First-principles data

Within LDA, NiCrAs (P-62m) (-1.5% uniaxial strain along [11-20]) is found to have a total magnetic moment per atom of 0.40 μ_B/atom. In the lab, NiCrAs (P-62m) shows a net moment of 0.37 μB/atom (at 4.2 K, from magnetisation, by an Arrott plot, on a polycrystal).
Within PET-MAD-S 1.6 (machine-learned potential), WTiNa2O6 (P4/mmm) is found to have a lowest ω_opt(Γ) (< 0 if imaginary) of -172.8 cm^-1.
Within GGA-PBEsol, Cd2Ni3Co3N2 (P-4m2) is found to have a ΔHf of -0.08 eV/atom.
Within GGA-PBE, Nb2SnNiO8 (C2/m) (+1% biaxial strain in the (001) plane, other dimensions held) is found to have a total magnetic moment per atom of 0.17 μ_B/atom.
Within revPBE+D3(BJ), ordered In0.5Ga0.5Se (P-6m2) is found to have a lowest ω_opt(Γ) (< 0 if imaginary) of 19.25 cm^-1.
Within PBE+U, In2GdLu (Fm-3m) (remark: doubtful) is found to have a density of states N(E) averaged over approximately EF ± 0.2 eV of 0.577 states/eV per atom and a spin polarization near EF of -5.95 %.
Within r²SCAN, orthorhombic TaLaO4 is found to have a calculated band gap Eg of 3.85 eV.
Within AM05, delafossite InCuO2 (R-3m) (at 1.5 GPa) is found to have an electron effective mass m* of 0.45 m0.
VPbGe2 (R3m) (on the lattice of PbSiGe2) was studied in GGA-PBE, where its mean nearest-neighbour distance equals 2.777 Å and its avg. NN distance at the V site (4 neighbors) equals 2.683 Å.
ordered Ge0.625Si0.375 (R3m) (+2.25% uniaxial strain along [0001]) was studied in GFN1-xTB (tight binding) (remark: doubtful: the gap is so narrow that the bands may be inverted), where its electron effective mass m* equals 0.27 m0.
Mg2Au3Zn (R-3m) was studied in GGA-PBEsol, where its density of states N(E) averaged over approximately EF ± 0.2 eV equals 0.355 states/eV per atom.
HfZr2NbN4 (R3m) (+1.5% uniaxial strain along [0001], other dimensions held) was studied in MACE-MPA-0 (machine-learned potential), where its total energy per atom referenced to zero strain equals 3.152 meV per atom and its uniaxial tensile stress (negative in compression) equals 5.624 GPa.
Within GGA-PBE, a sheet of SnNbS4 (+1.5% uniaxial strain in its plane, at right angles to a shortest lattice vector, other dimensions held) is found to have a density of states N(E) averaged over approximately EF ± 0.2 eV of 0.456 states/eV per atom.
Within PBE0@PBE, HfBa4O6 (R-3c) (+0.5% biaxial strain in the (0001) plane) is found to have a calculated band gap Eg of 5.37 eV.
Within r²SCAN, ordered Pt2Ge0.5Si0.5 (C2/m) is found to have a density of states N(E) averaged over approximately EF ± 0.2 eV of 0.237 states/eV per atom.
Within MACE-MPA-0 (machine-learned potential), RuCo2Si6 (P-3m1) (-1.5% uniaxial strain along [0001]) is found to have a total energy per atom referenced to zero strain of 1.330 meV per atom and a uniaxial tensile stress (negative in compression) of -2.138 GPa.
Within r2SCAN+D3(BJ)+SOC, C15 V2Ta (+2% uniaxial strain along [001]) is found to have an average volume per atom of 14.7 Å³ per atom. When unstrained V2Ta (Fd-3m) is measured, the volume is 15.29 Å³/atom (diffraction).
Within r2SCAN+rVV10, NbWSn2Se8 (P3m1) (at 6 GPa) is found to have a density of states N(E) averaged over approximately EF ± 0.4 eV of 0.372 states/eV per atom.
MoZnBa2O6 (Fm-3m) was studied in LDA, where its calculated minimum vertical band gap equals 2.212 eV.
Mo2ZrO8 (C2/c) (+1.5% biaxial strain in the (010) plane) was studied in vdW-DF-cx, where its total energy per atom referenced to zero strain equals 3.479 meV per atom and its direction-averaged in-plane stress σip (positive for tension) equals 2.779 GPa.
Within GGA-PBEsol, cubic SnMg2 (at 1 GPa) is found to have a lowest ω_opt(Γ) (< 0 if imaginary) of 198.2 cm^-1.
Within PET-OMAD-S+D3(BJ) (machine-learned potential), InGaSeTe (R3m) (+1.5% biaxial strain in the (0001) plane) is found to have a lowest ω_opt(Γ) (< 0 if imaginary) of 41.29 cm^-1.
ordered TiSi0.875Ge0.125 (Fmmm) was studied in GGA-PBE, where its calculated band gap Eg equals 0.00 eV.
Within GGA-PBEsol, Cs2TeI6 (Fm-3m) (+2% uniaxial strain along [111], other dimensions held) is found to have a mean nearest-neighbour distance of 3.196 Å, a minimum first-shell coordination distance d_min of Te of 2.937 Å and a largest Te–ligand distance in the first coordination shell of 2.937 Å.
Within mBJ, Na2NbBiO6 (R3) is found to have a calculated minimum vertical band gap of 2.628 eV.
Within SevenNet-0 (machine-learned potential), Zn3Ge3P4F4 (Imm2) (remark: doubtful: it relaxed to a cell whose proportions differ from the given one's by over 8%) is found to have a lowest ω_opt(Γ) (< 0 if imaginary) of -30.36 cm^-1.
Within RPBE, ordered Pd2Ge0.25Si0.75 (Pm) (remark: doubtful: it includes the strain energy of another functional's geometry) is found to have a ΔHf of -0.59 eV/atom.
Within PBE+D3(BJ), PbHgTe2 (P-4m2) (remark: doubtful: it includes the strain energy of another functional's geometry) is found to have a ΔHf of -0.04 eV/atom.
Within GGA-PBE, AlIn2ScN4 (P4mm) (+0.8% uniaxial strain along [110]) is found to have a ⟨ε⊥⟩ of -0.244 %.
Sr2TiSnO6 (P4/mmm) (P4/mmm order with 67% unlike pairs) was studied in PET-MAD-S 1.6 (machine-learned potential), where its average volume per atom equals 12.7 Å³ per atom.
Within PW91, TeO2 (P42/mnm) (remark: doubtful: it includes the strain energy of another functional's geometry) is found to have a ΔE (vs. P212121 phase) of 81.75 meV per atom.
Within GGA-PBEsol, AlGaLi2O4 (Pc) (+3% biaxial strain in the (001) plane) is found to have an average volume per atom of 10.9 Å³ per atom.